DFT results

With DFT (r2SCAN), we obtain for the (10-10) surface plane of Ag<sub>5</sub>Cu<sub>4</sub> in P31m (12.4 Å thin film) a vacuum work function of 4.1 eV. Calculations on the (100) surface plane of CaFePN in P4/nmm (7.3 Å thin film) with vdW-DF-cx yield a magnetic moment of 0.1 μ_B/atom. With r²SCAN+D3(BJ), we obtain for the (0001) surface plane of Sn<sub>2</sub>Se<sub>3</sub> in R-3c (13.0 Å thin film) an E<sub>vac</sub> − E<sub>CBM</sub> of 4.7 eV. With mTASK, we obtain for Na<sub>4</sub>Cd<sub>4</sub>As<sub>3</sub>P in P-43m an effective mass of electrons of 0.07 m₀. Calculations on the (010) surface plane of Mg<sub>2</sub>FeGa<sub>3</sub> in Cmcm (8.5 Å thin film) with optPBE-vdW yield a vacuum work function of 4.0 eV. With GW (G0W0@r²SCAN), we obtain for Cl substituting for S (next to 3 Cu and 1 Si) in Cu2SiS3 in Cm (1 in 18) a calculated widest gap in the density of states around E<sub>F</sub> of 0.826 eV and a calculated highest occupied to lowest unoccupied eigenvalue gap of 0.826 eV. When undoped Cu2SiS3 (Cc) is measured, the band gap is 2.56 eV (powder). With N12, we obtain for the (001) surface plane of Fe<sub>8</sub>Al<sub>2</sub>Si in C2/m (15.8 Å thin film) a magnetic moment of 1.2 μ_B/atom. Calculations on Ge substituting for Au in Nb3Au2 in I4/mmm (1 in 10) with hybrid DFT (HSE06) yield a substitution energy of 0.1 eV. With hybrid DFT (HSE06), we obtain for the As<sub>Se</sub> defect in Hg<sub>3</sub>ZnS<sub>2</sub>Se<sub>2</sub> in Pmm2 (1 in every 8 substituted) (remark: doubtful: it includes the strain energy of another functional's geometry) a substitution energy of 1.9 eV. Calculations on Cd substituting for In in AgInTe2 in Pna21 (1 in 8) with hybrid DFT (HSE06) yield a calculated widest gap in the density of states around E<sub>F</sub> of 1.002 eV and a calculated highest occupied to lowest unoccupied eigenvalue gap of 0.000 eV. Experimentally, undoped AgInTe2 (I-42d) has a band gap of 0.96 eV. With DFT (r2SCAN), we obtain for Na substituting for Sn in NiAs-type PtSn in P63/mmc (1 in 16) a unit-cell edge length a of 4.136 angstrom, a c lattice constant of 5.489 angstrom, a ⟨d⟩ from the doped site to its 6 NNs of 2.876 angstrom and a lattice volume change on a per-atom basis of 0.174 %. Calculations on Mg<sub>2</sub>ZrTiNi<sub>4</sub>Bi<sub>4</sub> in I-4 with DFT (PBEsol) yield an atomic volume of 19 Å³/atom. With DFT (r2SCAN), we obtain for Cs4CdZnPb2 in C2/m a unit-cell edge length a of 8.611 angstrom, a b-axis lattice constant of 12.13 angstrom and a c lattice constant of 7.163 angstrom. Calculations on the (001) surface plane of MgCd<sub>4</sub>O<sub>5</sub> in I4/m (6.9 Å thin film) with DFT (PBEsol) yield an E<sub>vac</sub> − E<sub>CBM</sub> of 4.6 eV. Calculations on Sb3AsSe6 in P21/m with rVV10 (remark: without LO-TO splitting) yield a highest-frequency Γ mode without LO–TO splitting of 225 cm⁻¹. With DFT (r2SCAN), we obtain for Nb<sub>2</sub>Mo<sub>7</sub>W<sub>5</sub> in Pm an atomic volume of 16 Å³/atom. Calculations on the V<sub>P</sub><sup>0</sup> defect (site 3 of 4) in HfZr<sub>3</sub>P<sub>4</sub> in P3m1 (32-site supercell) with OFR2 yield a density of states N(E) averaged over approximately E<sub>F</sub> ± 0.4 eV of 0.421 states/eV per atom. With DFT (r2SCAN), we obtain for the Ge<sub>B</sub> defect in NaBC in P6<sub>3</sub>/mmc (1 in every 18 substituted) a calculated widest gap in the density of states around E<sub>F</sub> of 1.144 eV and a calculated highest occupied to lowest unoccupied eigenvalue gap of 0.000 eV. Calculations on the (10-10) surface plane of GaAl<sub>2</sub>C in P6<sub>3</sub>/mmc (5.3 Å thin film) with hybrid DFT (HSE06) (remark: doubtful: it includes the strain energy of another functional's geometry) yield a surface energy σ of 1.3 J m-2. With DFT (r2SCAN), we obtain for the Ti<sub>Nb</sub> defect in HfTaNb in P3m1 (1 in every 9 substituted) a unit-cell edge length a of 4.736 angstrom, a c lattice constant of 2.976 angstrom, a ⟨d⟩ from the doped site to its 14 NNs of 3.157 angstrom and a lattice volume change on a per-atom basis of 0.090 %. Calculations on the Ti<sub>Sc</sub> defect in ScCu<sub>2</sub>Al in Fm-3m (1 in every 8 substituted) with MACE-MPA-0 (machine-learned potential) yield a substitution energy of 0.3 eV. Calculations on the Al<sub>Si</sub> defect in TiPdSi in Pnma (1 in every 8 substituted) with mBEEF (remark: doubtful: it includes the strain energy of another functional's geometry) yield a substitution energy of 0.7 eV. Calculations on NbVSb<sub>4</sub> in Cm with r²SCAN+SOC yield a density of states N(E) averaged over approximately E<sub>F</sub> ± 0.4 eV of 0.307 states/eV per atom. With DFT (PBEsol), we obtain for IrN2 in P21/c a calculated widest gap in the density of states around E<sub>F</sub> of 0.425 eV and a calculated highest occupied to lowest unoccupied eigenvalue gap of 0.425 eV.